Relaxed structures from a DFT study of interstitial Ni in YOF (R-3m)

They can include metastable forms and reference structures, such as a clean host or a free molecule. Learned potentials proposed many of the starting structures, and made any amorphous part.

A periodic cell (F22NiO22Y22, charge +2, atomic moments summing to 2 μB), relaxed in r2SCAN with forces of up to 0.14 eV/Å left:
67
Lattice="7.5924 -6.5752 0 -7.5924 -2.1917 6.2998 -1.8981 -7.6711 -6.2998" pbc="T T T"
F 0.015 -8.75 -5.63
Y 1.83 -9.921 -4.725
Y 3.81 -13.135 -4.553
Y -1.889 -9.869 -4.559
O 0.033 -10.951 -4.001
O 3.813 -10.76 -4.014
O 2.067 -7.774 -4.025
O -1.866 -7.659 -4.007
Ni 3.808 -8.775 -3.159
O 0.017 -13.144 -2.314
O -5.683 -9.878 -2.269
O -1.874 -9.875 -2.302
O 2.087 -9.769 -2.296
O 5.55 -9.778 -2.292
O 3.805 -6.791 -2.302
O -3.785 -6.557 -2.324
O 0.036 -6.574 -2.313
Y -3.779 -10.969 -1.774
Y 0.037 -10.956 -1.765
Y -5.704 -7.685 -1.762
Y -1.879 -7.685 -1.767
Y -0.006 -4.373 -1.745
Y 3.812 -11.064 -1.594
Y 1.825 -7.628 -1.598
Y 5.787 -7.631 -1.591
F -1.82 -12.076 -0.731
F 1.882 -12.049 -0.691
F -7.603 -8.765 -0.701
F 0.013 -8.801 -0.709
F -3.777 -8.701 -0.734
F -1.856 -5.483 -0.7
F 1.936 -5.47 -0.698
F 0.011 -2.226 -0.686
F 3.822 -8.775 -0.524
F -3.795 -10.968 0.508
F -1.91 -14.274 0.683
F 0.014 -10.943 0.695
F -5.71 -7.684 0.684
F -1.855 -7.693 0.675
F 1.846 -7.668 0.716
F 5.763 -7.614 0.722
F -3.789 -4.467 0.719
F 0.038 -4.403 0.685
F 3.839 -4.41 0.695
Y -1.799 -12.116 1.583
Y -3.785 -8.679 1.578
Y -7.561 -8.795 1.73
Y -0.01 -8.788 1.749
Y -1.861 -5.484 1.747
Y 1.905 -5.494 1.743
Y 3.806 -8.774 1.758
Y -5.687 -5.483 1.752
O -2.061 -9.973 2.28
O 1.901 -9.869 2.287
O -7.602 -6.595 2.297
O -3.781 -6.612 2.309
O 0.009 -6.599 2.299
O 3.817 -6.585 2.283
O -1.882 -3.29 2.254
O -0.006 -8.793 3.986
O -5.7 -5.509 3.992
O -1.892 -5.487 4.002
Y -3.783 -6.608 4.538
Y 0.019 -6.578 4.542
Y -5.677 -3.298 4.543
F -1.914 -7.663 5.589
F -3.839 -4.457 5.563

A periodic cell (F22NiO22Y22, charge +4), relaxed in r2SCAN with forces of up to 0.11 eV/Å left:
67
Lattice="7.5924 -6.5752 0 -7.5924 -2.1917 6.2998 -1.8981 -7.6711 -6.2998" pbc="T T T"
F 1.973 -12.042 -5.556
F 0.019 -8.683 -5.592
Y 1.792 -9.898 -4.783
Y 3.76 -13.185 -4.533
Y -1.895 -9.864 -4.537
O 0.046 -10.91 -3.95
O 3.78 -10.532 -3.984
O 2.255 -7.865 -3.976
O -1.901 -7.643 -3.985
Ni 3.788 -8.757 -3.139
O -0.015 -13.134 -2.301
O -1.905 -9.853 -2.285
O 2.256 -9.65 -2.298
O 5.34 -9.66 -2.306
O 3.795 -6.981 -2.294
O 0.067 -6.574 -2.337
O -3.811 -6.494 -2.326
O -5.723 -9.852 -2.226
Y -3.811 -10.936 -1.792
Y -1.888 -7.664 -1.766
Y -0.054 -10.973 -1.732
Y -5.743 -7.662 -1.746
Y 0.067 -4.401 -1.709
Y 3.793 -11.06 -1.485
Y 1.809 -7.612 -1.511
Y 5.784 -7.621 -1.5
F -3.803 -8.619 -0.757
F -1.826 -12.086 -0.744
F 1.819 -11.978 -0.669
F 0.046 -8.824 -0.738
F -7.687 -8.732 -0.681
F 1.988 -5.456 -0.711
F -1.83 -5.437 -0.712
F -0.024 -2.249 -0.685
F 3.807 -8.777 -0.41
F -3.804 -10.934 0.426
F -2.011 -14.251 0.73
F -0.063 -10.879 0.741
F -5.776 -7.704 0.729
F -1.835 -7.731 0.68
F 0.074 -4.396 0.697
F 1.813 -7.631 0.758
F 5.77 -7.587 0.764
F -3.807 -4.515 0.771
Y -1.829 -12.088 1.524
Y -3.802 -8.648 1.499
Y -7.688 -8.722 1.713
Y 0.032 -8.739 1.749
Y 3.791 -8.771 1.805
Y -5.718 -5.47 1.781
Y -1.866 -5.469 1.758
Y 1.9 -5.464 1.777
O -1.889 -3.28 2.242
O -2.263 -10.049 2.319
O 1.886 -9.858 2.301
O -7.674 -6.552 2.34
O -3.796 -6.639 2.34
O -0.003 -6.575 2.312
O 3.792 -6.58 2.308
O -0.059 -8.798 3.967
O -5.71 -5.491 4
O -1.914 -5.456 4.004
Y -0.021 -6.573 4.533
Y -3.78 -6.525 4.547
Y -5.714 -3.271 4.553
F -1.988 -7.665 5.568
F -3.885 -4.447 5.552

A periodic cell (F22NiO22Y22, charge +4, atomic moments summing to 1.9 μB), relaxed in r2SCAN with forces of up to 0.14 eV/Å left:
67
Lattice="7.5924 -6.5752 0 -7.5924 -2.1917 6.2998 -1.8981 -7.6711 -6.2998" pbc="T T T"
F -0.022 -8.731 -5.644
F 2.037 -11.976 -5.532
Y 1.759 -9.825 -4.757
Y 3.785 -13.231 -4.589
Y -1.897 -9.884 -4.546
O 0.052 -10.913 -3.962
O 3.836 -10.412 -3.99
O -1.88 -7.666 -4.009
Ni 3.803 -8.771 -3.151
O -3.805 -6.445 -2.386
O -0.02 -13.135 -2.311
O -1.904 -9.861 -2.295
O 5.619 -9.86 -2.252
O 2.246 -9.64 -2.348
O 3.76 -7.127 -2.319
O -0.006 -6.549 -2.292
O -5.703 -9.838 -2.246
Y -3.798 -10.94 -1.793
Y -1.907 -7.657 -1.787
Y -5.735 -7.64 -1.777
Y -0.05 -10.979 -1.741
Y 0.013 -4.38 -1.721
Y 1.728 -7.606 -1.56
Y 3.84 -11.042 -1.459
Y 5.837 -7.707 -1.544
F -3.794 -8.599 -0.795
F -1.834 -12.057 -0.716
F 1.845 -11.935 -0.714
F 0.026 -8.839 -0.745
F -7.671 -8.729 -0.677
F 2.068 -5.494 -0.708
F 0.022 -2.23 -0.66
F -1.871 -5.53 -0.628
F 3.897 -8.862 -0.451
F -3.897 -10.862 0.45
F -5.717 -7.617 0.625
F -2.063 -14.233 0.702
F -0.019 -10.89 0.74
F -1.843 -7.79 0.708
F 1.836 -7.668 0.713
F 5.771 -7.628 0.744
F 0.082 -4.421 0.675
F -3.797 -4.552 0.792
Y -3.838 -8.685 1.458
Y -1.723 -12.121 1.555
Y -7.603 -8.771 1.718
Y 0.05 -8.748 1.737
Y 3.801 -8.783 1.79
Y -5.683 -5.493 1.785
Y -1.855 -5.511 1.773
Y 1.91 -5.47 1.753
O -5.623 -9.861 2.247
O -1.888 -3.312 2.242
O -2.238 -10.086 2.341
O 1.906 -9.863 2.291
O -7.584 -6.602 2.291
O 0.021 -6.592 2.307
O 3.794 -6.585 2.269
O -3.785 -6.705 2.384
O -0.049 -8.811 3.96
O -5.711 -5.484 4.007
O -1.894 -5.467 4.028
Y -0.01 -6.584 4.543
Y -5.695 -3.266 4.542
Y -3.782 -6.492 4.587
F -2.035 -7.748 5.526
F -3.87 -4.423 5.552

A periodic cell (F22NiO22Y22), relaxed in r2SCAN with forces of up to 0.14 eV/Å left:
67
Lattice="7.5924 -6.5752 0 -7.5924 -2.1917 6.2998 -1.8981 -7.6711 -6.2998" pbc="T T T"
F 0.011 -8.537 -5.635
Y 3.803 -13.162 -4.557
Y -1.961 -9.829 -4.622
Y 1.961 -9.831 -4.624
O -0.004 -10.954 -4.342
O 3.817 -10.947 -4.014
O -1.908 -7.665 -4.008
O 1.915 -7.663 -3.997
O 0 -13.073 -2.347
O -1.844 -9.882 -2.345
O 1.846 -9.918 -2.342
O 5.672 -9.879 -2.292
O -5.696 -9.843 -2.292
O -3.818 -6.58 -2.31
O -0.023 -6.585 -2.308
Y 3.78 -10.968 -1.752
Y -3.766 -10.943 -1.758
Y -5.704 -7.656 -1.756
Y 1.886 -7.714 -1.76
Y -0.01 -10.956 -1.741
Y -1.906 -7.683 -1.749
Y 5.683 -7.664 -1.748
Y -0.065 -4.419 -1.678
F -1.907 -12.051 -0.692
F -5.501 -11.952 -0.675
F -3.772 -8.773 -0.717
F -0.018 -8.753 -0.689
F 3.756 -8.792 -0.721
F -7.591 -8.654 -0.741
F 1.88 -5.718 -0.663
F -1.971 -5.533 -0.729
F -0.175 -2.09 -0.672
F 1.896 -12.061 -0.644
Ni 1.896 -3.29 0.012
F -0.003 -10.956 0.638
F -1.858 -14.222 0.716
F -3.725 -10.907 0.727
F 1.893 -7.794 0.739
F -5.682 -7.687 0.682
F -1.929 -7.669 0.714
F 5.607 -7.652 0.711
F -0.196 -4.487 0.675
F 3.967 -4.49 0.669
F -3.793 -4.389 0.683
Y -1.884 -12.046 1.746
Y -3.793 -8.759 1.745
Y 1.89 -5.552 1.681
Y -5.691 -5.485 1.719
Y 0.005 -8.79 1.751
Y 3.778 -8.788 1.752
Y -7.586 -8.728 1.756
Y -1.933 -5.499 1.755
O 1.894 -9.95 2.346
O -1.881 -9.861 2.306
O -3.86 -6.556 2.341
O -0.005 -6.602 2.288
O 3.772 -6.595 2.299
O -7.54 -6.522 2.34
O -1.919 -3.285 2.301
O -3.792 -8.773 4.004
O 0.02 -8.753 3.997
O -1.884 -5.489 3.995
O -5.693 -5.49 4.365
Y 0.014 -6.56 4.545
Y -3.739 -6.611 4.619
Y -5.691 -3.223 4.617
F -1.813 -7.696 5.587

A periodic cell (F22NiO22Y22, charge +1, atomic moments summing to 1 μB), relaxed in r2SCAN with forces of up to 0.21 eV/Å left:
67
Lattice="7.5924 -6.5752 0 -7.5924 -2.1917 6.2998 -1.8981 -7.6711 -6.2998" pbc="T T T"
F 0.008 -8.649 -5.656
Y 3.791 -13.144 -4.565
Y -1.987 -9.812 -4.555
Y 1.975 -9.809 -4.557
O -0.01 -10.949 -4.311
O 3.805 -10.948 -4.012
O -1.917 -7.66 -4.007
O 1.911 -7.66 -3.991
O 0.004 -13.087 -2.322
O -5.694 -9.85 -2.298
O -1.864 -9.885 -2.317
O 1.849 -9.899 -2.314
O 5.681 -9.878 -2.293
O -3.811 -6.57 -2.303
O -0.017 -6.59 -2.313
Y -3.79 -10.958 -1.736
Y -0.012 -10.954 -1.714
Y 3.783 -10.966 -1.738
Y -5.687 -7.658 -1.741
Y -1.909 -7.678 -1.737
Y 1.889 -7.689 -1.736
Y 5.695 -7.681 -1.738
Y -0.08 -4.441 -1.746
F -1.915 -12.058 -0.684
F -3.78 -8.773 -0.711
F 3.768 -8.782 -0.711
F -7.593 -8.694 -0.728
F -0.015 -8.748 -0.683
F -1.939 -5.516 -0.71
F 1.901 -12.059 -0.643
F -5.609 -12.01 -0.644
F 1.885 -5.607 -0.645
F -0.059 -2.154 -0.637
Ni 1.896 -3.291 0.003
F -0.007 -10.958 0.637
F -0.087 -4.43 0.642
F 3.848 -4.424 0.634
F -1.872 -14.234 0.707
F -3.76 -10.925 0.708
F 1.895 -7.751 0.726
F -5.684 -7.693 0.679
F -1.92 -7.669 0.708
F 5.641 -7.666 0.694
F -3.785 -4.384 0.679
Y -1.888 -12.051 1.733
Y -7.588 -8.754 1.733
Y -3.79 -8.764 1.734
Y -0.011 -8.785 1.738
Y 3.786 -8.786 1.735
Y 1.893 -5.576 1.742
Y -5.687 -5.488 1.704
Y -1.909 -5.485 1.733
O -1.888 -9.871 2.299
O 1.89 -9.934 2.32
O -3.837 -6.555 2.313
O -0.006 -6.593 2.294
O 3.789 -6.589 2.295
O -7.547 -6.543 2.311
O -1.914 -3.289 2.303
O -3.782 -8.781 4.002
O 0.003 -8.757 4.002
O -1.887 -5.483 3.994
O -5.689 -5.494 4.318
Y -3.712 -6.629 4.552
Y 0.006 -6.561 4.563
Y -5.693 -3.197 4.556
F -1.85 -7.681 5.604

A periodic cell (F22NiO22Y22, charge +3, atomic moments summing to 1 μB), relaxed in r2SCAN with forces of up to 0.14 eV/Å left:
67
Lattice="7.5924 -6.5752 0 -7.5924 -2.1917 6.2998 -1.8981 -7.6711 -6.2998" pbc="T T T"
F -0.025 -8.737 -5.636
F 1.994 -12.005 -5.54
Y 1.791 -9.84 -4.746
Y 3.78 -13.183 -4.551
Y -1.896 -9.864 -4.538
O 3.807 -10.531 -3.952
O -1.886 -7.655 -3.985
O 0.046 -10.909 -3.948
Ni 3.786 -8.756 -3.143
O -0.021 -13.131 -2.294
O -1.908 -9.862 -2.279
O 2.234 -9.622 -2.327
O 3.769 -6.982 -2.333
O -3.809 -6.491 -2.342
O -0.005 -6.538 -2.28
O -5.713 -9.844 -2.242
O 5.619 -9.826 -2.226
Y -3.811 -10.939 -1.773
Y -5.734 -7.65 -1.753
Y -1.906 -7.662 -1.756
Y -0.047 -10.967 -1.729
Y -0.011 -4.356 -1.72
Y 1.771 -7.578 -1.572
Y 3.841 -11.034 -1.526
Y 5.786 -7.676 -1.54
F -3.801 -8.633 -0.752
F -1.845 -12.063 -0.706
F 1.842 -11.927 -0.71
F 0.033 -8.82 -0.734
F -7.67 -8.738 -0.68
F 2.016 -5.453 -0.69
F -1.877 -5.523 -0.627
F 0.011 -2.203 -0.649
F 3.871 -8.81 -0.459
F -3.888 -10.897 0.473
F -5.731 -7.611 0.642
F -2.031 -14.253 0.706
F -0.05 -10.887 0.75
F -1.857 -7.78 0.726
F 1.829 -7.644 0.721
F 0.062 -4.395 0.694
F 5.761 -7.598 0.76
F -3.806 -4.498 0.766
Y -3.856 -8.673 1.539
Y -1.787 -12.129 1.588
Y -7.597 -8.777 1.735
Y 0.032 -8.74 1.743
Y 3.796 -8.77 1.787
Y -5.702 -5.47 1.769
Y -1.874 -5.482 1.767
Y 1.902 -5.458 1.767
O -5.632 -9.883 2.241
O -2.252 -10.086 2.342
O 1.894 -9.846 2.293
O -7.602 -6.594 2.294
O 0.006 -6.576 2.309
O 3.79 -6.573 2.289
O -1.894 -3.29 2.256
O -3.8 -6.64 2.354
O -0.062 -8.799 3.961
O -5.722 -5.477 3.999
O -1.907 -5.464 4.025
Y -0.019 -6.579 4.548
Y -3.795 -6.525 4.563
Y -5.712 -3.269 4.552
F -2.008 -7.703 5.555
F -3.879 -4.44 5.554

A periodic cell (F22NiO22Y22, charge +3, atomic moments summing to 2.8 μB), relaxed in r2SCAN with forces of up to 0.21 eV/Å left:
67
Lattice="7.5924 -6.5752 0 -7.5924 -2.1917 6.2998 -1.8981 -7.6711 -6.2998" pbc="T T T"
F 1.988 -12.037 -5.572
F 0.004 -8.732 -5.638
Y 1.771 -9.885 -4.728
Y 3.801 -13.191 -4.585
Y -1.894 -9.883 -4.56
O 0.019 -10.952 -4.008
O 3.811 -10.54 -3.997
O 2.05 -7.753 -4.026
O -1.875 -7.666 -4.024
Ni 3.807 -8.779 -3.142
O -3.794 -6.489 -2.378
O 0.012 -13.141 -2.327
O -5.683 -9.862 -2.261
O -1.879 -9.866 -2.308
O 2.06 -9.779 -2.293
O 5.569 -9.792 -2.284
O 3.808 -7.037 -2.312
O 0.022 -6.572 -2.314
Y -3.774 -10.953 -1.787
Y 0.022 -10.961 -1.763
Y -5.715 -7.661 -1.775
Y -1.891 -7.667 -1.788
Y 0.009 -4.386 -1.736
Y 1.756 -7.659 -1.574
Y 5.864 -7.668 -1.581
Y 3.807 -11.058 -1.515
F -3.782 -8.641 -0.781
F -5.726 -12.108 -0.727
F -1.809 -12.072 -0.73
F 1.881 -12.048 -0.684
F -0.016 -8.806 -0.706
F -7.62 -8.73 -0.682
F -1.865 -5.487 -0.693
F 2.013 -5.504 -0.729
F 0.03 -2.243 -0.675
F 3.806 -8.852 -0.493
F -3.773 -10.892 0.482
F -1.983 -14.243 0.706
F 0.036 -10.937 0.691
F -5.702 -7.68 0.674
F -1.858 -7.694 0.664
F 1.832 -7.67 0.714
F 5.758 -7.63 0.714
F 0.057 -4.438 0.664
F -3.786 -4.535 0.763
Y -3.78 -8.692 1.487
Y -1.747 -12.083 1.563
Y -7.579 -8.779 1.718
Y 0.004 -8.784 1.75
Y 1.904 -5.499 1.738
Y 3.803 -8.79 1.769
Y -5.678 -5.502 1.77
Y -1.854 -5.508 1.757
O -1.88 -3.306 2.243
O -2.03 -9.954 2.284
O 1.906 -9.877 2.29
O -7.594 -6.592 2.298
O 0.012 -6.602 2.31
O 3.813 -6.597 2.267
O -3.775 -6.692 2.367
O 0.015 -8.789 3.995
O -5.691 -5.499 4.007
O -1.89 -5.473 4.014
Y 0.02 -6.571 4.545
Y -5.666 -3.283 4.545
Y -3.776 -6.538 4.572
F -1.969 -7.708 5.549

A periodic cell (F22NiO22Y22, charge -2), relaxed in r2SCAN with forces of up to 0.20 eV/Å left:
67
Lattice="7.5924 -6.5752 0 -7.5924 -2.1917 6.2998 -1.8981 -7.6711 -6.2998" pbc="T T T"
F -0.046 -8.76 -5.635
Y 3.781 -13.179 -4.561
Y -1.892 -9.864 -4.583
Y 1.995 -9.784 -4.499
O 3.83 -11.074 -4.071
O 1.74 -7.579 -4.089
O -0.04 -10.969 -4.029
O -1.921 -7.686 -4.007
Ni 4.159 -8.961 -3.111
O 0.001 -13.169 -2.305
O -5.704 -9.858 -2.282
O -1.931 -9.864 -2.306
O -3.808 -6.614 -2.289
O -0.033 -6.576 -2.282
O 1.746 -9.955 -2.216
O 5.776 -9.908 -2.238
Y -0.056 -10.981 -1.755
Y -3.816 -10.939 -1.761
Y 2.02 -7.738 -1.818
Y 3.754 -10.977 -1.706
Y -5.69 -7.67 -1.714
Y -1.895 -7.67 -1.719
Y 5.696 -7.617 -1.705
Y 0.007 -4.414 -1.733
F -1.891 -12.076 -0.708
F 1.892 -12.098 -0.679
F -5.723 -12.024 -0.68
F -7.582 -8.759 -0.691
F -3.802 -8.76 -0.691
F -0.055 -8.772 -0.662
F -1.923 -5.506 -0.663
F 1.864 -5.439 -0.656
F 0.01 -2.157 -0.672
F 3.758 -8.772 -0.51
F -3.788 -10.962 0.506
F -1.86 -14.245 0.64
F 0.04 -10.987 0.644
F 5.693 -7.664 0.679
F -5.687 -7.648 0.66
F -1.918 -7.645 0.691
F 1.878 -7.639 0.686
F -3.812 -4.411 0.69
F -0.038 -4.37 0.67
F 3.786 -4.392 0.68
Y -1.82 -12.087 1.641
Y 3.779 -8.761 1.744
Y -7.649 -8.749 1.737
Y 0.027 -8.74 1.704
Y -5.674 -5.499 1.734
Y -1.928 -5.493 1.727
Y 1.899 -5.46 1.71
Y -3.811 -8.872 1.806
O -1.774 -9.825 2.224
O 1.905 -9.862 2.285
O -7.552 -6.582 2.282
O 3.779 -6.582 2.293
O -3.804 -6.545 2.309
O -0.013 -6.546 2.277
O -1.923 -3.281 2.263
O 0.037 -8.728 3.997
O -5.716 -5.451 4.012
O -1.89 -5.453 4.007
O -3.783 -8.584 4.113
Y 0.002 -6.572 4.54
Y -3.812 -6.501 4.589
Y -5.71 -3.279 4.576
F -1.843 -7.63 5.641

A periodic cell (F22NiO22Y22, charge -1, atomic moments summing to 0.9 μB), relaxed in r2SCAN with forces of up to 0.11 eV/Å left:
67
Lattice="7.5924 -6.5752 0 -7.5924 -2.1917 6.2998 -1.8981 -7.6711 -6.2998" pbc="T T T"
F -0.026 -8.761 -5.625
Y 3.784 -13.151 -4.554
Y -1.898 -9.86 -4.575
Y 1.938 -9.815 -4.541
O 1.79 -7.607 -4.058
O -0.022 -10.961 -4.029
O 3.822 -11 -4.05
O -1.913 -7.673 -4.003
Ni 4.195 -8.987 -3.138
O -0.004 -13.162 -2.307
O -5.707 -9.857 -2.279
O -1.918 -9.863 -2.304
O 5.746 -9.894 -2.255
O -3.807 -6.596 -2.294
O -0.013 -6.579 -2.281
O 1.791 -9.919 -2.243
Y -0.031 -10.968 -1.759
Y -3.814 -10.94 -1.759
Y 1.967 -7.707 -1.776
Y 3.759 -10.989 -1.677
Y -5.698 -7.67 -1.724
Y -1.896 -7.671 -1.725
Y 5.704 -7.619 -1.676
Y 0.004 -4.403 -1.729
F -1.889 -12.07 -0.718
F 1.887 -12.084 -0.679
F -5.729 -12.039 -0.685
F -7.591 -8.759 -0.692
F -0.038 -8.769 -0.671
F -3.797 -8.749 -0.694
F -1.916 -5.5 -0.668
F 1.877 -5.455 -0.667
F 0.006 -2.167 -0.672
F 3.767 -8.761 -0.531
F -3.806 -10.956 0.53
F -1.875 -14.255 0.651
F 0.034 -10.976 0.653
F -5.685 -7.662 0.669
F -1.916 -7.661 0.696
F 1.869 -7.65 0.687
F 5.7 -7.649 0.695
F -3.81 -4.408 0.698
F -0.026 -4.375 0.676
F 3.792 -4.381 0.687
Y -1.798 -12.105 1.607
Y -7.624 -8.766 1.734
Y 0.003 -8.754 1.717
Y 3.778 -8.757 1.75
Y -5.676 -5.491 1.74
Y -1.914 -5.485 1.732
Y 1.897 -5.469 1.715
Y -3.812 -8.815 1.765
O -1.842 -9.859 2.246
O 1.895 -9.863 2.29
O -7.557 -6.589 2.284
O -3.801 -6.559 2.304
O -0.012 -6.559 2.28
O 3.784 -6.574 2.291
O -1.916 -3.278 2.265
O 0.015 -8.742 3.998
O -5.713 -5.462 4.008
O -1.895 -5.458 4.004
O -3.794 -8.639 4.076
Y -0.002 -6.573 4.537
Y -3.808 -6.527 4.582
Y -5.707 -3.281 4.571
F -1.87 -7.632 5.633

A periodic cell (F22NiO22Y22, charge +1, atomic moments summing to 1 μB), relaxed in r2SCAN:
67
Lattice="7.5924 -6.5752 0 -7.5924 -2.1917 6.2998 -1.8981 -7.6711 -6.2998" pbc="T T T"
F -0.004 -8.77 -5.631
Y 3.772 -13.174 -4.578
Y -1.905 -9.872 -4.597
Y 1.878 -9.871 -4.585
O -0.046 -10.951 -4.013
O 3.773 -10.995 -4.005
O -1.915 -7.729 -3.996
O 1.869 -7.668 -4.013
O 0.013 -13.172 -2.322
O -5.716 -9.877 -2.304
O 1.898 -9.868 -2.325
O 5.679 -9.802 -2.346
O -3.807 -6.585 -2.297
O -0.009 -6.543 -2.329
O -1.895 -9.88 -2.048
Y -3.885 -11.022 -1.759
Y 0.071 -11.02 -1.785
Y -1.891 -7.577 -1.761
Y -0.01 -4.362 -1.761
Y 3.786 -10.953 -1.747
Y -5.703 -7.686 -1.748
Y 1.886 -7.669 -1.748
Y 5.669 -7.665 -1.736
F -1.919 -12.187 -0.688
F -5.754 -12.085 -0.726
F 1.912 -12.052 -0.695
F -7.64 -8.779 -0.723
F 3.771 -8.769 -0.703
F 0.075 -8.684 -0.685
F 1.894 -5.479 -0.72
F -1.909 -5.401 -0.744
F -0.02 -2.185 -0.671
F -3.812 -8.777 -0.626
Ni -1.92 -9.863 -0.03
F -3.902 -11.052 0.649
F -0.017 -10.947 0.601
F 5.677 -7.68 0.638
F -1.909 -7.537 0.646
F -1.924 -14.322 0.704
F -5.744 -7.674 0.659
F 1.925 -7.642 0.688
F -3.784 -4.371 0.687
F -0.007 -4.397 0.661
F 3.77 -4.385 0.683
Y -1.939 -12.148 1.721
Y -7.614 -8.778 1.709
Y 3.791 -8.762 1.716
Y 0.052 -8.707 1.724
Y -5.719 -5.464 1.713
Y -1.911 -5.467 1.716
Y 1.895 -5.486 1.708
Y -3.904 -8.706 1.75
O -1.94 -9.843 1.996
O 1.886 -9.849 2.27
O -7.615 -6.571 2.257
O -3.845 -6.556 2.286
O 0 -6.559 2.295
O 3.798 -6.589 2.283
O -1.871 -3.26 2.302
O -3.783 -8.78 3.978
O -0.059 -8.8 3.963
O -5.732 -5.468 3.982
O -1.933 -5.5 3.97
Y -0.021 -6.59 4.549
Y -5.723 -3.294 4.55
Y -3.827 -6.57 4.556
F -1.925 -7.66 5.602

A periodic cell (F22NiO22Y22, charge -2), relaxed in r2SCAN with forces of up to 0.10 eV/Å left:
67
Lattice="7.5924 -6.5752 0 -7.5924 -2.1917 6.2998 -1.8981 -7.6711 -6.2998" pbc="T T T"
F 0.034 -8.783 -5.608
Y 3.831 -13.156 -4.577
Y 1.926 -9.886 -4.577
Y -1.881 -9.879 -4.543
O 0.005 -10.977 -4.024
O 3.787 -10.992 -4.016
O -1.886 -7.702 -3.993
O 1.905 -7.707 -3.995
O 0.041 -13.148 -2.283
O -5.637 -9.852 -2.298
O -1.883 -9.886 -2.267
O 1.9 -9.889 -2.299
O 0.02 -6.655 -2.276
O -3.765 -6.622 -2.288
O 5.594 -9.992 -2.192
Y 0.012 -10.963 -1.751
Y 5.848 -7.759 -1.814
Y -3.796 -10.972 -1.716
Y 3.777 -11.007 -1.742
Y -5.669 -7.7 -1.744
Y -1.869 -7.709 -1.698
Y 1.937 -7.705 -1.707
Y -0.011 -4.485 -1.661
F -5.674 -12.058 -0.68
F 1.933 -12.092 -0.699
F -1.9 -12.044 -0.662
F -7.52 -8.753 -0.652
F -3.768 -8.786 -0.677
F 0.028 -8.793 -0.675
F 3.784 -8.793 -0.666
F -1.867 -5.565 -0.663
F 1.898 -5.536 -0.647
F 0.013 -2.219 -0.506
F 0.037 -10.99 0.525
F -3.712 -4.439 0.646
F -1.874 -14.278 0.697
F -3.823 -10.987 0.67
F -5.642 -7.685 0.657
F -1.863 -7.685 0.679
F 1.914 -7.672 0.701
F 5.716 -7.658 0.677
F 0.015 -4.438 0.707
F 3.782 -4.393 0.684
Y -7.578 -8.817 1.74
Y -3.828 -8.763 1.746
Y 3.867 -8.755 1.709
Y -5.592 -5.505 1.663
Y -1.849 -5.527 1.749
Y 1.904 -5.522 1.743
Y -1.804 -12.007 1.794
Y 0.018 -8.926 1.835
O -2.045 -9.796 2.215
O 2.08 -9.838 2.21
O -7.539 -6.712 2.262
O -3.731 -6.596 2.296
O 0.026 -6.575 2.32
O 3.821 -6.566 2.289
O -1.856 -3.311 2.293
Ni -7.284 -4.73 3.205
O -3.797 -8.789 4.029
O -1.888 -5.472 4.018
O 0.031 -8.588 4.123
O -5.597 -5.576 4.065
Y -3.757 -6.626 4.58
Y 0.017 -6.517 4.604
Y -5.711 -3.29 4.562
F -1.901 -7.638 5.658

A periodic cell (F22NiO22Y22, charge +1, atomic moments summing to 1 μB), relaxed in r2SCAN with forces of up to 0.10 eV/Å left:
67
Lattice="7.5924 -6.5752 0 -7.5924 -2.1917 6.2998 -1.8981 -7.6711 -6.2998" pbc="T T T"
F -0.034 -8.754 -5.636
Y 1.829 -9.827 -4.669
Y 3.78 -13.108 -4.54
Y -1.913 -9.849 -4.548
O 1.823 -7.615 -4.068
O 0.013 -10.927 -3.989
O 3.823 -10.75 -3.966
O -1.914 -7.651 -3.987
Ni 3.787 -8.757 -3.144
O -0.01 -13.123 -2.295
O -1.901 -9.864 -2.288
O -5.701 -9.849 -2.258
O 2.031 -9.725 -2.323
O 3.753 -6.765 -2.32
O -3.814 -6.524 -2.312
O -0.04 -6.545 -2.267
O 5.755 -9.9 -2.217
Y -3.801 -10.953 -1.751
Y 0.019 -10.928 -1.751
Y -5.716 -7.651 -1.742
Y -1.921 -7.665 -1.739
Y 1.786 -7.605 -1.654
Y 0.017 -4.373 -1.711
Y 3.839 -10.987 -1.62
Y 5.747 -7.689 -1.617
F -1.854 -12.046 -0.685
F 1.875 -11.974 -0.712
F -0.018 -8.784 -0.7
F -7.628 -8.739 -0.683
F -3.798 -8.688 -0.723
F 1.952 -5.46 -0.67
F -1.914 -5.53 -0.619
F 0.019 -2.186 -0.649
F 3.852 -8.797 -0.524
F -3.869 -10.91 0.537
F -5.694 -7.602 0.634
F -1.967 -14.247 0.685
F 0.003 -10.924 0.715
F -1.89 -7.733 0.726
F 1.838 -7.662 0.7
F 5.73 -7.605 0.735
F -3.81 -4.443 0.737
F 0.02 -4.393 0.697
F 3.835 -4.356 0.728
Y -3.854 -8.72 1.634
Y -1.801 -12.103 1.67
Y -7.625 -8.759 1.725
Y -0.034 -8.78 1.765
Y 3.786 -8.755 1.765
Y -5.686 -5.467 1.753
Y -1.891 -5.481 1.756
Y 1.889 -5.47 1.754
O -2.048 -9.983 2.337
O 1.886 -9.844 2.302
O -7.567 -6.587 2.282
O -3.794 -6.607 2.325
O -0.006 -6.585 2.309
O 3.788 -6.561 2.29
O -1.907 -3.284 2.272
O -0.029 -8.781 4.003
O -5.693 -5.482 4.002
O -1.905 -5.476 4.024
Y -3.795 -6.6 4.554
Y -0.006 -6.567 4.56
Y -5.695 -3.284 4.563
F -1.951 -7.681 5.586
F -3.848 -4.432 5.58
